First-principles data

We ran PBEsol+D3 on monoclinic Sr2SiF8 [C2/m] and found that its calculated smallest direct gap is 6.639 eV.
When VIrSn [F-43m] is calculated with HSE (remark: without LO-TO splitting), the highest zone-center phonon is 212 cm-1.
When layered hexagonal MgMoN2 (biaxial ε_∥ = +0.8%, (11-20) plane) is calculated with PET-OMat-S (machine-learned potential), the energy relative to the unstrained cell is 1.938 meV/atom and the mean in-plane stress, positive in tension is 3.914 GPa.
We ran GGA-PBEsol on PdZnAgCu [P4mm] and found that its resistivity at 300 K is 5.2 μΩ cm.
When orthorhombic Y2Ru2Ga [Immm] is calculated with LDA (remark: doubtful: it includes the strain energy of another functional's geometry), the formation energy is -0.45 eV/atom.
When hexagonal KNaS [P63/mmc] is calculated with HSE, the density is 2.010 g/cm³, the mean distance to the nearest neighbour is 2.942 Å, the lattice constant a is 4.708 Å and the mean distance from the Na site to its 3 nearest neighbours is 2.718 Å.
We ran MACE-MPA-0+D3(BJ) (machine-learned potential) on RbKPtH2 [R3m] (remark: without LO-TO splitting) and found that its highest zone-center phonon is 2079 cm-1.
When trigonal InAlSb2 [P3m1] is calculated with HSE, the calculated band gap is 1.13 eV.
We ran r²SCAN on TaMo4N5 [Amm2] and found that its resistivity at 300 K is 47.0 μΩ cm.
When c-boron nitride (under +2.25% shear between [110] and [001]) is calculated with sX-LDA, the calculated smallest direct gap is 10.17 eV. Experimentally, BN (hexagonal (layered), P63/mmc) has a smallest direct gap of 6.42 eV (film, 300 K, photocurrent excitation spectroscopy).
When tetragonal Mn2Rh2BiSb [P-4m2] is calculated with mBEEF, the calculated band gap is 0.00 eV.
We ran r²SCAN on CaBi2SnO6 [R3] (at 6 GPa) and found that its calculated smallest direct gap is 3.552 eV.
We ran r²SCAN on rhombohedral CsOsF6 (caesium hexafluoroosmate(V)) [R-3m] (remark: without LO-TO splitting) and found that its highest zone-center phonon is 676 cm-1.
When monoclinic CaTl2Br4 [C2/m] is calculated with GGA-PBEsol, the transverse speed of sound in a polycrystal is 1.187 km/s and the elastic Debye temperature is 122.0 K.
When cubic RhNiP [F-43m] is calculated with OFR2, the density of states within about 0.2 eV of the Fermi level is 0.534 states/eV per atom and the mean Fermi velocity is 4.406 10⁵ m/s.
We ran r²SCAN on tetragonal HgCd3Te4 [I-42m] (remark: without LO-TO splitting) and found that its highest zone-center phonon is 150 cm-1.
We ran r²SCAN on orthorhombic Ga2SeS [Pmn21] and found that its density is 4.235 g/cm³, its mean distance to the nearest neighbour is 2.355 Å, its lattice constant a is 3.748 Å, its lattice constant c is 9.207 Å and its mean distance from the Ga site to its 4 nearest neighbours is 2.406 Å.
We ran HSE on orthorhombic CsHg2InSe4 [I222] and found that its volume is 36.0 Å³/atom.
We ran GGA-PBEsol on hexagonal LuHfN [P-6m2] and found that its density of states within about 0.2 eV of the Fermi level is 0.369 states/eV per atom, its shear modulus (Hill average) is 83.71 GPa, its Young's modulus (Hill average) is 206.9 GPa, its elastic constant C11 is 296.3 GPa, its elastic constant C12 is 80.04 GPa and its elastic constant C13 is 48.71 GPa.
When La5Al [Cmmm] is calculated with PET-OMat-S (machine-learned potential) (remark: without LO-TO splitting), the highest zone-center phonon is 156 cm-1.
We ran OFR2 on zircon-type hafnium(IV) silicate (biaxial ε_∥ = -3%, (001) plane) and found that its volume is 10.3 Å³/atom. In the lab, unstrained HfSiO4 (I41/amd) shows a volume of 10.73 Å³/atom (diffraction).
We ran GGA-PBEsol on tetragonal Al4NP2As [P-4m2] and found that its calculated smallest direct gap is 0.889 eV.
We ran HSE on triclinic Ca2C4N4SeS3 [P1] and found that its formation energy is -0.39 eV/atom.
When hexagonal NbAu3 [P63/mmc] (lattice fixed to that of NbPd3) is calculated with r²SCAN, the mean distance to the nearest neighbour is 2.746 Å and the mean distance from the Au site to its 12 nearest neighbours is 2.788 Å.
We ran r²SCAN on orthorhombic Sn2Ge4SiC [Fmm2] (+0.8% [001] uniaxial strain) and found that its lattice constant a is 7.850 Å, its lattice constant b is 7.944 Å, its lattice constant c is 11.28 Å, its density is 5.364 g/cm³, its mean distance to the nearest neighbour is 2.261 Å and its shortest distance from C to its first shell of neighbours is 2.065 Å.
When trigonal HgMg5S3Se3 [P3m1] is calculated with r²SCAN, the electron effective mass is 0.25 m_e.
We ran r²SCAN on tetragonal LaIrGe [P4/nmm] and found that its volume is 22.2 Å³/atom.
When monoclinic Na2YBiTe4 [P2/m] is calculated with HSE, the density is 5.486 g/cm³, the mean distance to the nearest neighbour is 3.142 Å, the lattice constant a is 7.724 Å, the lattice constant b is 4.438 Å, the lattice constant c is 7.966 Å and the β of the conventional cell is 108.7 °.
When Ag3In2GaS6 [C2/m] is calculated with r²SCAN, the mean electronic relative permittivity is 6.651 and the long-wavelength refractive index (mean over directions) is 2.579.
When orthorhombic WSi3C4 [Amm2] is calculated with MGGAC, the calculated band gap is 0.00 eV.
We ran HSE on rhombohedral NaZn4As3 [R-3m] (remark: doubtful: it includes the strain energy of another functional's geometry) and found that its formation energy is -0.36 eV/atom.
We ran GGA-PBEsol on tetragonal B4NAs2Sb [I-42m] (P = 0.5 GPa) (remark: without LO-TO splitting) and found that its highest zone-center phonon is 845 cm-1.